According to hybrid DFT (HSE06), a neutral vacancy on the scandium sublattice in MgSc₂ZrO (P4/mmm, #123) (relative to the pure elements, supercell of 40 atoms) (remark: doubtful: it includes the strain energy of another functional's geometry) has a formation enthalpy of 1.59 eV.

At the PBEsol+DMFT level, a (100) film of Pt₂Pd₂Sn (film thickness ca. 9 Å, Miller indices {100} in the underlying tetragonal lattice, Co substitution at the outermost Pd positions) shows a largest screened d-shell local moment in the paramagnetic phase of 1.882 μB and a maximum instantaneous local moment of a d shell of 1.981 μB.

At the hybrid DFT (HSE06) level, lead substituting for tin in Au₅Sn (R32, #155) (on 1 of 4 sublattice sites) shows an energy of substitution of 0.39 eV.

According to TM, the neutral helium interstitial in PdNiGe (P4/nmm, #129) (relative to the pure elements, supercell of 24 atoms) (remark: doubtful: it includes the strain energy of another functional's geometry) has a formation enthalpy of 3.10 eV.

At the PBEsol+SOC level, a neutral vacancy on the indium sublattice (site 4 of 6) in In₆AlAs₂Sb₅ (Cm, #8) (42-atom host supercell) (remark: doubtful: the moment doesn't fit the electron count, so bands are partly filled on this k-mesh) shows a net μ_spin per cell of 0.565 μB, a maximum atom-resolved spin moment of 0.097 μB and a magnitude of the largest atomic orbital magnetic moment of 0.004 μB.

According to DFT-PBEsol, Ba3AgAu3In2 (Cm) has a density of states within about 0.4 eV of the Fermi energy of 0.643 states/eV per atom and a mixing energy relative to Ba₃Au₄In₂ and Ba₃Ag₄In₂ in the C2/m structure of -3.565 meV per atom.

At the hybrid DFT (HSE06) level, the (010) surface of YNbO₄ (P2/c, #13) (16.2 Å thick film) shows a theoretical band gap of 4.61 eV. When bulk YNbO4 (C2/c) is measured, the optical gap is 4.3 eV (luminescence excitation spectrum).

At the DFT (r2SCAN) level, the (11-20) surface of SrYAu₂Zn₂ (P-3m1, #164) (9.1 Å thick film) shows a mean NN distance of 2.760 Å, a slab thickness between the outermost nuclei of 6.884 Å and a separation of the closest pair of atoms of 2.549 Å.

According to WC, the (010) surface of Sc₆PtCu₅ (Cmmm, #65) (6.8 Å thick film) has a density of states within about 0.2 eV of the Fermi energy of 0.893 states/eV per atom.

At the DFT-PBEsol level, the (110) surface of RuCo₄Ni₃ (Pmm2, #25) (10.1 Å thick film) shows a surface formation energy of 2.48 J/m2.

According to MS-B86bl, a neutral vacancy on the indium sublattice (site 2 of 5) in In₅Al₃As₈ (Pm, #6) (32-atom host supercell) has a theoretical maximum gap around the Fermi energy of 0.480 eV and a theoretical electronic gap between occupied and empty levels of 0.000 eV.

At the hybrid DFT (HSE06) level, a neutral iron-on-vanadium antisite in Ti₂V₃Fe (R-3m, #166) (24-atom host supercell) shows a density of states within about 0.4 eV of the Fermi energy of 0.504 states/eV per atom.

At the PET-OMat-S (machine-learned potential) level, the (001) surface of ZrCoGe (Pnma, #62) (14.3 Å thick film) shows a surface formation energy of 2.11 J/m2.

According to HLE17, tungsten substituting for yttrium in fergusonite-type YVO₄ (on 1 of 4 sublattice sites) has a net μ_spin per cell of 3.007 μB and a maximum atom-resolved spin moment of 1.147 μB.

At the PET-OMAD-S (machine-learned potential) level, BaCaAg₂As₂ (P-3m1, #164) shows an E_f of -0.77 eV/atom.

At the DFT (r2SCAN) level, a (110) film of TiV5 (about 14 Å thick ({211} on the underlying cubic axes), with Nb for the outermost V) shows an E_vac − E_F of 3.60 eV.

At the DFT (LDA) level, the (010) surface of SrCaGa₂ (Amm2, #38) (4.1 Å thick film) (remark: doubtful) shows an E_vac − E_F of 1.56 eV.

At the hybrid DFT (HSE06) level, a neutral vacancy on the indium sublattice (site 1 of 2) in Y₁₂In₃Al (P4/mmm, #123) (32-atom host supercell) shows a density of states within about 0.4 eV of the Fermi energy of 1.167 states/eV per atom.

According to AM05, beryllium substituting for copper in delafossite LaCuO₂ (dopant: Be, 12.5%) (remark: doubtful: the moment doesn't fit the electron count, so bands are partly filled on this k-mesh) has a net μ_spin per cell of 0.840 μB and a maximum atom-resolved spin moment of 0.021 μB.

At the DFT (r2SCAN) level, a neutral vacancy on the phosphorus sublattice (site 3 of 3) in Ga₂Al₂P₃As (Pm, #6) (relative to the pure elements, supercell of 32 atoms) shows a formation enthalpy of 4.29 eV.

At the PET-OMat-S (machine-learned potential) level, a neutral vacancy on the ruthenium sublattice in RuRh₃ (Pm-3m, #221) (supercell of 32 atoms, under rhodium-rich conditions) shows a formation enthalpy of 1.15 eV.

At the DFT (r2SCAN) level, a neutral Mg vacancy (site 3 of 4) in Mg3Y2 (P4/mmm) (40-atom cell) shows a density of states within about 0.4 eV of the Fermi energy of 0.823 states/eV per atom.

At the rev-vdW-DF2 level, tin substituting for titanium (site 3 of 4) in HfTi₄C₂N₃ (R3m, #160) (on 1 of 16 sublattice sites) (remark: doubtful: it includes the strain energy of another functional's geometry) shows an energy of substitution of 7.11 eV.

At the hybrid DFT (HSE06) level, Ge substituting for P in wurtzite InP (P63mc) (1 in 18) shows a theoretical maximum gap around the Fermi energy of 1.124 eV and a theoretical electronic gap between occupied and empty levels of 0.000 eV. As measured, InP (P63mc) has a band gap of 1.42 eV (nanostructure, 300 K, photoluminescence).